DFT results

[LDA] Ag3NbO4 (space group I-42m): calculated band gap = 0.26 eV
[HSE06] Fe4CoNi15 (space group P4/mmm), at 3 GPa: calculated band gap = 0.00 eV
[r2SCAN+rVV10] GeNi3Te2 (space group P63/mmc): calculated band gap = 0.00 eV
[HSE06] SnHfMoSe6 (space group P3m1): calculated band gap = 0.00 eV
[r2SCAN] Cd4SnSe5 (space group I4/mmm), +0.75% uniaxial strain along [110]: calculated band gap = 0.00 eV
[HSE06] STeTi (space group P3m1): calculated band gap = 0.00 eV
[r2SCAN] ordered Hf0.5Ti0.5Rh3 (space group P4/mmm), +2.4% isotropic strain within the (001) plane: calculated band gap = 0.00 eV
[HSE06@PBE] Hg2MgTe6Zn3 (space group Cm): calculated band gap = 1.23 eV
[PBEsol] V4Mn5 (space group I4/mmm), +4.5% shear strain between [001] and [100]: calculated band gap = 0.00 eV
[PBEsol+DMFT] Ba2CoLaO6 (space group Fm-3m), +2% isotropic strain within the (001) plane: calculated band gap = 0.43 eV
[RS-DDH] GeMg2Te4 (space group I-42m), at the lattice parameters of Mg2SiTe4: calculated band gap = 1.79 eV
[HSE06] gamma-O2Te (space group P212121), under uniaxial strain of +2% in the [001] direction: calculated band gap = 4.29 eV [lab value: unstrained O2Te (P43212): band gap = 3.69 eV (powder, 295 K, diffuse reflectance)]
[RS-DDH] C6H9BF3NO (space group P21/c): calculated band gap = 6.78 eV
[PBEsol] TaMnCu6 (space group P4/mmm), on the lattice of TaMnNi6: calculated band gap = 0.00 eV
[BEEF-vdW] CuRhSn3 (space group I4mm): calculated band gap = 0.00 eV
[rVV10] C18H10Cl2Bi2 (space group P21/c): calculated band gap = 2.50 eV
[HSE06+D3] AlInTe3 (space group R3m) (remark: doubtful: two programs disagree under rev-vdW-DF2): calculated band gap = 1.42 eV
[HSE06] F6Rb3Sb (space group R3): calculated band gap = 5.70 eV
[HSE06] BeCu2PbTe4 (space group Fmm2): calculated band gap = 0.00 eV
[B1WC] ordered In0.8Al0.2As0.4Sb0.6 (space group Imm2): calculated band gap = 0.43 eV
[HLE17] Co4Cu2NiRh (space group P4/mmm), at the lattice parameters of Ir2RhCo4Ni: calculated band gap = 0.00 eV
[vdW-DF-C09] F4Si (space group C2/c), +2% biaxial strain parallel to (001), zero out-of-plane strain: calculated band gap = 7.45 eV
[HSE06] ordered Al0.5Ga1.5Si2O7 (space group P1): calculated band gap = 6.14 eV
[vdW-DF3-opt1] RuCo4Al5 (space group Cmmm): calculated band gap = 0.00 eV
[r2SCAN+SOC] Ir3MoNb4 (space group I4/mmm): calculated band gap = 0.00 eV
[HSE06] ordered Cs0.75Na0.25O2 (space group C2/m): calculated band gap = 0.00 eV
[GW (G0W0@PBEsol)] C5H10N2O5 (space group C2/c), pressure: 0.5 GPa: calculated band gap = 7.91 eV
[MGGAC] rhombohedral LaAlO3 (space group R-3c): calculated band gap = 4.68 eV [lab value: band gap = 5.5 eV (rhombohedral perovskite, single crystal, 300 K, VUV optical absorption)]
[GAM] K2NiO4Pb (space group P2/m), ferromagnetic (010) planes stacked antiferromagnetically: calculated band gap = 0.69 eV
[rev-vdW-DF2] ZrTiSe2Te2 (space group P3m1), at 1.5 GPa: calculated band gap = 0.00 eV
[PBEsol] Ta4Ir5P5 (space group I-4): calculated band gap = 0.82 eV
[PBEsol] InLuSn2 (space group P4/nmm): calculated band gap = 0.00 eV